Crystal	Symmetry	Method	Remark	Result	expt.
Nb-W-Al compound NbWAl<sub>6</sub>	C2/m, No. 12	revTPSS	doubtful: it includes the strain energy of another functional's geometry	formation energy -0.27 eV per atom	-
CrFe5Ga2	I4/mmm	PBEsol	-	volume per atom 11.1 A^3/atom	-
θ-Al<sub>2</sub>Cu	I4/mcm, No. 140	HSE06	-	volume per atom 14.8 A^3/atom	volume 14.96 Å³/atom (diffraction)
PbCd2HgSe4	C2	PBEsol	-	volume per atom 30.9 A^3/atom	-